{"compound": "Ga3AsSb2", "space_group": "I-4m2", "system": "-1.5% biaxial strain in the (001) plane", "method": "PET-OMat-S+D3(BJ) (machine-learned potential)", "cell volume per atom [Å³/atom]": 26.4}
{"compound": "H-LaBO3", "method": "PBE+D3", "cell volume per atom [Å³/atom]": 12.9, "observed": "volume = 12.86 Å³/atom (diffraction)"}
{"compound": "Y2CoAl8", "space_group": "P4/mmm, #123", "system": "at a pressure of 15 GPa", "method": "PBE", "cell volume per atom [Å³/atom]": 15.8}
{"compound": "gamma-MgH2", "system": "initial structure: Pbcn", "method": "vdW-DF", "cell volume per atom [Å³/atom]": 10.4, "observed": "MgH2 (P42/mnm): volume = 10.27 Å³/atom (diffraction)"}
{"compound": "PbTiO3", "space_group": "P4mm, #99", "method": "WC", "cell volume per atom [Å³/atom]": 12.3, "observed": "volume = 12.66 Å³/atom (90 K, diffraction)"}
{"compound": "HfTi3S4O4", "space_group": "Cmmm, #65", "method": "PBE", "cell volume per atom [Å³/atom]": 15.1}
{"compound": "Zn2SSe", "space_group": "P-4m2", "system": "+0.8% biaxial strain in the (110) plane", "method": "PET-OMat-S+D3(BJ) (machine-learned potential)", "cell volume per atom [Å³/atom]": 21.1}
{"compound": "MgZn5O6", "space_group": "P3m1, #156", "system": "[1-100] axis strained uniaxially by -2%", "method": "PET-MAD-S 1.6 (machine-learned potential)", "cell volume per atom [Å³/atom]": 11.7}
{"compound": "HgBa2CuO4", "space_group": "P4/mmm", "method": "PBEsol", "cell volume per atom [Å³/atom]": 17.9}
{"compound": "ordered Sn0.25Si0.75", "space_group": "R3m, #160", "method": "PBE", "cell volume per atom [Å³/atom]": 24.0}
{"compound": "Mg6O5S", "space_group": "P2/m, #10", "system": "[010] axis strained uniaxially by -0.75%", "method": "MACE-MPA-0 (machine-learned potential)", "cell volume per atom [Å³/atom]": 10.9}
{"compound": "wurtzite CdTe", "space_group": "P63mc", "method": "PET-MAD-S 1.6 (machine-learned potential)", "cell volume per atom [Å³/atom]": 35.2, "observed": "CdTe (F-43m): volume = 34.01 Å³/atom (diffraction)"}